First-principles data

SnHfS4 (tin hafnium sulfide) (space group R3m) by HSE06+D3(BJ) -> volume per atom 21.2 Å³/atom
Cd3Sn2SSe4 (space group R3m) by PET-OMat-S (machine-learned potential) -> volume per atom 24.8 Å³/atom
ordered Mg0.4Zn0.6O (space group Imm2) by MS-PBEl -> volume per atom 12.2 Å³/atom
Hf2GaN (space group P63/mmc) by DFT-r2SCAN -> volume per atom 15.4 Å³/atom
GaIn3Te2S2 (space group Cm) by PET-OMat-S+D3(BJ) (machine-learned potential) -> volume per atom 30.1 Å³/atom
ordered PbSi0.5Ge1.5 (space group Cm) by DFT-r2SCAN -> volume per atom 27.8 Å³/atom
LiNbO3-type TaLiO3 by DFT-r2SCAN -> volume per atom 10.5 Å³/atom; vs lab value: volume 10.57 Å³/atom (293 K, diffraction)
AlGa5As4Sb2 (space group Pmm2) by DFT (LDA) -> volume per atom 24.0 Å³/atom
L12 AuCu3 (space group Pm-3m) by SCAN -> volume per atom 12.7 Å³/atom; vs lab value: volume 13.08 Å³/atom (diffraction)
HfRu2In (space group Fm-3m) by TM -> volume per atom 16.4 Å³/atom
K2Na2SnO4 (potassium sodium tin oxide) (space group C2/m) by DFT-HSE06 -> volume per atom 15.9 Å³/atom
Cd3CaF4Cl4 (space group Pm) by r²SCAN+D3(BJ) -> volume per atom 19.2 Å³/atom
Heusler Co2MnGa (space group Fm-3m), +4.5% uniaxial strain along [111] by HISS (remark: doubtful) -> volume per atom 14.4 Å³/atom
Ag3ZrF7 (space group Cm) by DFT-r2SCAN -> volume per atom 14.5 Å³/atom
Mg2Pb3S5 (space group R-3m), +2% uniaxial strain along [1-100] by DFT-HSE06 -> volume per atom 23.0 Å³/atom
SnPb2SSe2 (space group P-3m1), ε_biax = -2% in the (10-10) plane by DFT-r2SCAN -> volume per atom 27.2 Å³/atom
Ga2BAs3 (space group I-4m2), ε_biax = +1.5% in the (001) plane by PBEsol+D3(BJ) -> volume per atom 19.5 Å³/atom
intermetallic Co4CuAgAl4 (space group Pm) by DFT-HSE06 (remark: doubtful: the cell isn't fully relaxed) -> volume per atom 13.6 Å³/atom
Cd2OS (space group P3m1), at 1 GPa by PET-MAD-S 1.6 (machine-learned potential) -> volume per atom 20.1 Å³/atom
intermetallic Ta7Pt (space group I4/mmm), -0.5% [100] uniaxial strain by BLYP -> volume per atom 18.3 Å³/atom
Be3ZnO4 (space group I-42m) by SevenNet-0 (machine-learned potential) -> volume per atom 8.2 Å³/atom
NiRhAl2 (space group P3m1) by rSCAN -> volume per atom 13.5 Å³/atom
AuSbS2 (space group Pm) by r²SCAN+D3(BJ) -> volume per atom 26.1 Å³/atom
GaAlSrPo4 (space group I222) by PET-MAD-S 1.6+D3(BJ) (machine-learned potential) -> volume per atom 34.9 Å³/atom